First-principles data

| compound | symmetry | functional | computed smallest valence-to-conduction band gap at the same k-point [eV] | observed |
|---|---|---|---|---|
| BaSrTi2O6 | P4/mmm | GW (G₀W₀@PBE) | 3.151 | BaSrTi2O6 (alloy, Pm-3m): smallest direct gap = 3.96 eV (film, optical transmittance) |